DFT results

an estimate of Ce³⁺'s light (PBEsol ΔSCF and a learned potential's force constants) gives Gd<sub>3</sub>AlO<sub>6</sub> [Cmc2<sub>1</sub>, #36] an estimated Stokes shift of Ce³⁺ of 0.34 eV and an estimated width of each of Ce³⁺'s two emission bands at 300 K of 241 meV.

an estimate of Ce³⁺'s light (r2SCAN+U ΔSCF and a learned potential's force constants) gives RbGdHgS<sub>3</sub> [Cmcm, #63] an estimated Stokes shift of Ce³⁺ of 0.12 eV and an estimated width of each of Ce³⁺'s two emission bands at 300 K of 138 meV.

an estimate of Ce³⁺'s light (r2SCAN+U ΔSCF and a learned potential's force constants) gives Ba2TeBr2 [P-3m1] an estimated Stokes shift of Ce³⁺ of 0.06 eV and an estimated width of each of Ce³⁺'s two emission bands at 300 K of 93 meV.

an estimate of Ce³⁺'s light (PBEsol ΔSCF and a learned potential's force constants) predicts that Sr<sub>3</sub>GeO<sub>5</sub> [I4cm, #108] has an estimated Stokes shift of Ce³⁺ of 0.31 eV and an estimated width of each of Ce³⁺'s two emission bands at 300 K of 226 meV.

an estimate of Ce³⁺'s light (r2SCAN+U ΔSCF and a learned potential's force constants) gives Cs<sub>2</sub>RbYCl<sub>6</sub> [Fm-3m, #225] an estimated Stokes shift of Ce³⁺ of 0.12 eV and an estimated width of each of Ce³⁺'s two emission bands at 300 K of 135 meV.

an estimate of Ce³⁺'s light (r2SCAN+U ΔSCF and a learned potential's force constants) predicts that YScSi2O7 [C2] has an estimated Stokes shift of Ce³⁺ of 0.21 eV and an estimated width of each of Ce³⁺'s two emission bands at 300 K of 194 meV.

an estimate of Ce³⁺'s light (r2SCAN+U ΔSCF and a learned potential's force constants) predicts that BaGdCl<sub>5</sub> [C2/c, #15] has an estimated Stokes shift of Ce³⁺ of 0.13 eV and an estimated width of each of Ce³⁺'s two emission bands at 300 K of 140 meV.

an estimate of Ce³⁺'s light (r2SCAN+U ΔSCF and a learned potential's force constants) predicts that La<sub>3</sub>Al<sub>5</sub>O<sub>12</sub> [Ia-3d, #230] has an estimated Stokes shift of Ce³⁺ of 0.35 eV and an estimated width of each of Ce³⁺'s two emission bands at 300 K of 263 meV.

an estimate of Ce³⁺'s light (r2SCAN+U ΔSCF and a learned potential's force constants) gives Sr<sub>3</sub>Ga<sub>2</sub>N<sub>4</sub> [Pnna, #52] an estimated Stokes shift of Ce³⁺ of 0.26 eV and an estimated width of each of Ce³⁺'s two emission bands at 300 K of 206 meV.

an estimate of Ce³⁺'s light (r2SCAN+U ΔSCF and a learned potential's force constants) gives Lu<sub>2</sub>O<sub>2</sub>(O<sub>2</sub>) [C2/m, #12] an estimated Stokes shift of Ce³⁺ of 0.51 eV and an estimated width of each of Ce³⁺'s two emission bands at 300 K of 312 meV.

an estimate of Ce³⁺'s light (PBEsol ΔSCF and a learned potential's force constants) predicts that CaY2BeO5 [Pna21] has an estimated Stokes shift of Ce³⁺ of 0.31 eV and an estimated width of each of Ce³⁺'s two emission bands at 300 K of 234 meV.

an estimate of Ce³⁺'s light (PBEsol ΔSCF and a learned potential's force constants) gives LaI<sub>2</sub>F [P6<sub>3</sub>/mmc, #194] an estimated Stokes shift of Ce³⁺ of 0.16 eV and an estimated width of each of Ce³⁺'s two emission bands at 300 K of 157 meV.

an estimate of Ce³⁺'s light (PBEsol ΔSCF and a learned potential's force constants) gives Ba<sub>2</sub>SiSe<sub>2</sub>S<sub>2</sub> [P2<sub>1</sub>/m, #11] an estimated Stokes shift of Ce³⁺ of 0.31 eV and an estimated width of each of Ce³⁺'s two emission bands at 300 K of 215 meV.

an estimate of Ce³⁺'s light (PBEsol ΔSCF and a learned potential's force constants) predicts that SrAlSiN<sub>3</sub> [P2<sub>1</sub>, #4] has an estimated Stokes shift of Ce³⁺ of 0.39 eV and an estimated width of each of Ce³⁺'s two emission bands at 300 K of 250 meV.

an estimate of Ce³⁺'s light (PBEsol ΔSCF and a learned potential's force constants) predicts that SrSeO<sub>3</sub> [Pnma, #62] has an estimated Stokes shift of Ce³⁺ of 0.49 eV and an estimated width of each of Ce³⁺'s two emission bands at 300 K of 283 meV.

an estimate of Ce³⁺'s light (PBEsol ΔSCF and a learned potential's force constants) gives Gd3NCl6 [P-1] an estimated Stokes shift of Ce³⁺ of 0.21 eV and an estimated width of each of Ce³⁺'s two emission bands at 300 K of 185 meV.

an estimate of Ce³⁺'s light (r2SCAN+U ΔSCF and a learned potential's force constants) predicts that NaBa<sub>4</sub>B<sub>10</sub>O<sub>18</sub>ClF<sub>2</sub> [P2<sub>1</sub>/c, #14] has an estimated Stokes shift of Ce³⁺ of 0.23 eV and an estimated width of each of Ce³⁺'s two emission bands at 300 K of 194 meV.

an estimate of Ce³⁺'s light (r2SCAN+U ΔSCF and a learned potential's force constants) gives BaZn<sub>2</sub>Si<sub>2</sub>O<sub>7</sub> [Cmcm, #63] an estimated Stokes shift of Ce³⁺ of 0.41 eV and an estimated width of each of Ce³⁺'s two emission bands at 300 K of 252 meV.

an estimate of Ce³⁺'s light (r2SCAN+U ΔSCF and a learned potential's force constants) gives BaCdCl<sub>4</sub> [I4<sub>1</sub>/a, #88] an estimated Stokes shift of Ce³⁺ of 0.13 eV and an estimated width of each of Ce³⁺'s two emission bands at 300 K of 140 meV.

an estimate of Ce³⁺'s light (PBEsol ΔSCF and a learned potential's force constants) predicts that NaBa<sub>4</sub>Al<sub>2</sub>B<sub>8</sub>O<sub>18</sub>Cl<sub>3</sub> [P4<sub>2</sub>nm, #102] has an estimated Stokes shift of Ce³⁺ of 0.31 eV and an estimated width of each of Ce³⁺'s two emission bands at 300 K of 217 meV.

an estimate of Ce³⁺'s light (PBEsol ΔSCF and a learned potential's force constants) gives Ca3PI3 [I4132] an estimated Stokes shift of Ce³⁺ of 0.32 eV and an estimated width of each of Ce³⁺'s two emission bands at 300 K of 220 meV.

an estimate of Ce³⁺'s light (r2SCAN+U ΔSCF and a learned potential's force constants) gives Gd<sub>2</sub>O<sub>2</sub>(CO<sub>3</sub>) [Cmcm, #63] an estimated Stokes shift of Ce³⁺ of 0.34 eV and an estimated width of each of Ce³⁺'s two emission bands at 300 K of 252 meV.

an estimate of Ce³⁺'s light (r2SCAN+U ΔSCF and a learned potential's force constants) gives NaCaLuF<sub>6</sub> [Imm2, #44] an estimated Stokes shift of Ce³⁺ of 0.13 eV and an estimated width of each of Ce³⁺'s two emission bands at 300 K of 150 meV.

an estimate of Ce³⁺'s light (PBEsol ΔSCF and a learned potential's force constants) gives rhombohedral GdOF an estimated Stokes shift of Ce³⁺ of 0.12 eV and an estimated width of each of Ce³⁺'s two emission bands at 300 K of 144 meV.